RhPd [P3m1]
functional: HSE
calculated Eg: 0.00 eV

CoPSe (cobalt phosphoselenide) [Pbca]
functional: r²SCAN
calculated Eg: 0.86 eV

Y₂Ta₂C₃(001) surface [C2/m], 10.9 Å film
functional: GGA-PBEsol
calculated Eg: 0.00 eV

LaPtGa₃ [I4mm]
functional: r²SCAN
calculated Eg: 0.00 eV

LiSnAs [R3̄m]
functional: HSE
calculated Eg: 0.00 eV

Mn₂TiS₄(110) surface [C2/m], 9.4 Å film
functional: r²SCAN
calculated Eg: 0.00 eV

ZnSe [Pmmn], (100) surface, 4.0 Å film
functional: HSE03
calculated Eg: 3.27 eV
experimental value: bulk ZnSe (F-43m): band gap 2.58 eV (298 K)

Sr₂TiO₃F₂(100) surface [P4/nmm], 3.8 Å film
functional: HSE12s
calculated Eg: 5.74 eV
experimental value: bulk Sr2TiO3F2 (P4/nmm): band gap 3.36 eV (powder, 295 K, diffuse reflectance)

CaVB₄(112̄0) surface [P6/mmm], 9.1 Å film
functional: r²SCAN+rVV10
calculated Eg: 0.00 eV

Sr₄BiBr₅ [C2/m]
functional: HSE
calculated Eg: 1.92 eV

CaMgPd [Pnma]
functional: r²SCAN+SOC
calculated Eg: 0.00 eV

Sc₂HfPd₃Ge₃(010) surface [Amm2], 17.4 Å film
functional: HSEsol
calculated Eg: 0.00 eV

FeCoPt₂(100) surface [I4/mmm], 9.4 Å film
functional: HSE
calculated Eg: 0.00 eV

ordered Rb₀.₅Li₀.₅HBr₂ [I222]
functional: HSE
calculated Eg: 5.54 eV

Y₃RuNi₂(101) surface [P4/mmm], 12.7 Å film
functional: GGA-PBEsol
calculated Eg: 0.00 eV

PbHfO₃ (lead hafnate) [C2/m], (110) surface, 14.9 Å film
functional: HSE
calculated Eg: 3.49 eV
experimental value: bulk PbHfO3 (perovskite, Pbam): band gap 3.4 eV (optical measurement)

NbIr₂ [I4₁/amd]
functional: GGA-PBEsol
calculated Eg: 0.00 eV

Zr₈N₃O₂(110) surface [C2/m], 16.5 Å film
functional: HISS
calculated Eg: 0.00 eV

ScAu₅, (010) film, about 8 Å thick, with Cu for the outermost Au
functional: HSE
calculated Eg: 0.00 eV

FeCo₅, (010) film, about 10 Å thick
functional: HSE
calculated Eg: 0.00 eV

Cd₂ZrScBi₂ [P4̄m2]
functional: vdW-DF-cx
calculated Eg: 0.00 eV

ZrV₂B₂(100) surface [I4/mmm], 10.2 Å film
functional: r²SCAN
calculated Eg: 0.00 eV

PtNi₂Ag₃O₆ [C2/m]
functional: HSE
calculated Eg: 0.00 eV

Fr2Zn2Te3 [C2/m], (010) surface, 4.5 Å film
functional: HSE12s
remark: doubtful: the cells may differ in a second way, such as a distortion that only some of them made, so their differences needn't come from the stated change
calculated Eg: 2.72 eV

ordered Hf₀.₅Zr₂.₅AuN [I4/mmm]
functional: MS-PBEl
calculated Eg: 0.00 eV

La3NiIr2Zn3 [P-62m]
functional: optB88-vdW
calculated Eg: 0.00 eV

ZnCN₂ (zinc cyanamide) [I4̄2d], (110) surface, 15.5 Å film
functional: HISS
calculated Eg: 5.09 eV
experimental value: bulk ZnCN2 (I-42d): band gap 4.32 eV (indirect gap)

ordered Ga₂SiSe₀.₅S₀.₅ [I4̄]
functional: DD-RSH-CAM
calculated Eg: 1.79 eV

RuGeSi [P4/nmm], (100) surface, 10.2 Å film
functional: HISS+SOC
calculated Eg: 0.00 eV

LiReO3 [R3c], (11-20) surface, 7.6 Å film
functional: AM05
calculated Eg: 0.00 eV

BaBiS₂F(100) surface [P4/nmm], 4.2 Å film
functional: HSE
calculated Eg: 2.22 eV

Mg2ZnCd3SeSTe4 [Cm]
functional: PBEsol+D3(BJ)
calculated Eg: 0.93 eV